Formula  Space group  Case  experiment  Theory  Remark  Result
indium gallium aluminum arsenide (InGaAlAs3)  P1, triclinic  Hg_Al center (site 1 of 2), on 1 of 4 sublattice sites  -  PBEsol  doubtful: it includes the strain energy of another functional's geometry  substitution energy E_sub 1.6 eV
alpha-SnS  Pnma  sheet, 3 layers  bulk SnS (orthorhombic alpha, Pnma): smallest direct gap = 1.5 eV  vdW-DF-cx  -  calculated Eg (direct) 1.066 eV
Cs4PF  Pmn21, orthorhombic  (100) facet, 11.4 Å slab  -  PBEsol  -  density of states within about 0.2 eV of the Fermi energy 0.329 states/eV per atom
C  R-3, rhombohedral  (10-11) facet, H-terminated 10.2 Å slab  -  HSE06@PBE  -  conduction band minimum below the vacuum level 0.8 eV
Sn3S2Se4  -  Fe_Sn center (next to 3 S and 3 Se) in a sheet, on 1 of 9 sublattice sites  -  PBE  -  unit cell dimension a 3.782 Å; lattice parameter b 19.63 Å; thickness excluding van der Waals radii 3.304 Å; mean distance between the dopant and its 6 nearest neighbours 2.409 Å; relative change in area per atom -1.833 %
intermetallic SrAu2  P6/mmm, hexagonal  (11-20) facet, 12.0 Å slab  -  WC  doubtful: it includes the strain energy of another functional's geometry  γ_surf 1.0 J m-2
A15 Nb3Ge  Pm-3n  neutral C interstitial, 32-atom cell, Nb-rich  -  TPSS  doubtful: it includes the strain energy of another functional's geometry  E_f 1.3 eV
LuInScAlO6  R3, rhombohedral  -  -  HSE06  -  calculated maximum bandgap in the neighbourhood of the Fermi energy 5.288 eV; calculated HOMO-LUMO energy gap ΔEHL 5.288 eV
barium strontium titanium oxide (BaSrTi2O6)  P4/mmm, tetragonal  -  -  PBEsol  -  CBM effective mass 0.54 m_0
intermetallic Nb6AlAu  Pm-3, cubic  -  -  PBE  doubtful: it includes the strain energy of another functional's geometry  energy of mixing ΔE_mix (reference states: Nb3Au and Nb3Al, both in space group Pm-3n) -3.521 meV per atom
δ-TaNi3  -  (100) facet, 8.4 Å slab  -  EAM (force field)  -  γ_surf 2.1 J m-2
barium cadmium indium antimonide (Ba3CdInSb4)  Cm, monoclinic  -  -  RPBE  -  density of states within about 0.4 eV of the Fermi energy 0.239 states/eV per atom
orthorhombic GeS  -  atomically thin sheet, 4L  GeS (Pnma): electron affinity = 4.11 eV (photoemission ionisation energy minus band gap)  LDA  -  conduction band minimum below the vacuum level 3.8 eV
Pb2STe  R-3m, rhombohedral  (11-20) facet, 4.4 Å slab  -  HSE06  -  calculated band-gap energy 2.1 eV
aluminum tantalum niobium oxide (Al2TaNbO8)  Cm, monoclinic  Cd_Al center (site 1 of 2), on 1 of 6 sublattice sites  -  AM05  -  net spin magnetic moment per cell 1 μ_B; maximum site-projected spin moment 0.266 μ_B
B2 FeCo  -  -  volume = 11.66 Å³/atom (diffraction)  r2SCAN  -  volume 11 Å^3/atom